{"compound": "B4Re", "space_group": "P6_3/mmc, No. 194", "method": "HSE06+D3", "lattice constant a [Å]": 2.885, "lattice constant c [Å]": 10.713, "experiment": "a = 2.93, c = 10.815 Å (hexagonal, puckered boron layers linked by B2 dumbbells, 300 K, synchrotron powder XRD)"}
{"compound": "B4K2O7", "space_group": "P-1, No. 2", "method": "BLYP", "lattice constant a [Å]": 6.612, "lattice constant b [Å]": 9.911, "lattice constant c [Å]": 10.617, "cell angle α [degrees]": 89.01, "cell angle β [degrees]": 77.47, "cell angle γ [degrees]": 79.13}